Simulation summary

ZnAl2Se4 [I-42m], -1% biaxial strain in the (110) plane; DFT (PBEsol); volume per atom: 23.0 A^3/atom; vs experiment: unstrained ZnAl2Se4 (I-4): volume = 23.58 Å³/atom (diffraction)
TaRhGe [F-43m]; DFT-LDA; volume per atom: 16.9 A^3/atom